Computed values

wurtzite aluminum monophosphide in P6₃mc, -2% strain applied along the [1-100] axis by BLYP (remark: without LO-TO splitting) → highest optical phonon frequency at Γ 422 cm-1
BaAg₂Se₂ in I4/mmm by PBE (remark: without LO-TO splitting) → highest optical phonon frequency at Γ 154 cm-1
CaPd₂As₂ in I4/mmm, +3% (001) biaxial strain by PBE (remark: without LO-TO splitting) → highest optical phonon frequency at Γ 219 cm-1
ordered GaTe₀.₅Se₀.₅, sheet by PBE (remark: without LO-TO splitting) → highest optical phonon frequency at Γ 290 cm-1
MnCdPI in P3m1 by PET-OMat-S (machine-learned potential) (remark: without LO-TO splitting) → highest optical phonon frequency at Γ 224 cm-1
CdI2-type silicon(IV) sulfide in P-3m1 by PBE+D3(BJ) (remark: without LO-TO splitting) → highest optical phonon frequency at Γ 571 cm-1; vs expt.: SiS2 (bulk chain structure of edge-sharing tetrahedra, Ibam): highest zone-centre phonon 630 cm⁻¹ (Raman)
Na₅CoSO₂ in P4/mmm by MACE-MPA-0 (machine-learned potential) (remark: without LO-TO splitting) → highest optical phonon frequency at Γ 657 cm-1
Ca₃SbN in Pm-3m, +1% strain applied along the [110] axis by PBE (remark: without LO-TO splitting) → highest optical phonon frequency at Γ 322 cm-1
Ga2PSb in P-4m2, on the lattice of Ga2AsSb by PBEsol (remark: without LO-TO splitting) → highest optical phonon frequency at Γ 298 cm-1
aluminum orthoniobate in Pmn2₁ by MACE-MPA-0 (machine-learned potential) (remark: without LO-TO splitting) → highest optical phonon frequency at Γ 988 cm-1
Zn2SeTe in R3m by Stillinger-Weber (force field) (remark: without LO-TO splitting) → highest optical phonon frequency at Γ 314 cm-1
Cu2InGaO4 in P-3m1, +2.4% biaxial strain in the (0001) plane, other dimensions held by MACE-MPA-0+D3(BJ) (machine-learned potential) (remark: without LO-TO splitting) → highest optical phonon frequency at Γ 647 cm-1
TiNbMo₂ in Imm2 by PET-OMat-S (machine-learned potential) (remark: without LO-TO splitting) → highest optical phonon frequency at Γ 248 cm-1
ordered Si₀.₁₂₅Ge₀.₈₇₅ in P-43m, +1% (110) biaxial strain by PBEsol (remark: without LO-TO splitting) → highest optical phonon frequency at Γ 376 cm-1
FeCoPdNi in Pmmm by PET-OMat-S (machine-learned potential) (remark: without LO-TO splitting) → highest optical phonon frequency at Γ 255 cm-1
gamma-Ba₄Ta₂O₉ in P6₃/m, -1.2% (0001) biaxial strain by PET-OMAD-S (machine-learned potential) (remark: without LO-TO splitting) → highest optical phonon frequency at Γ 790 cm-1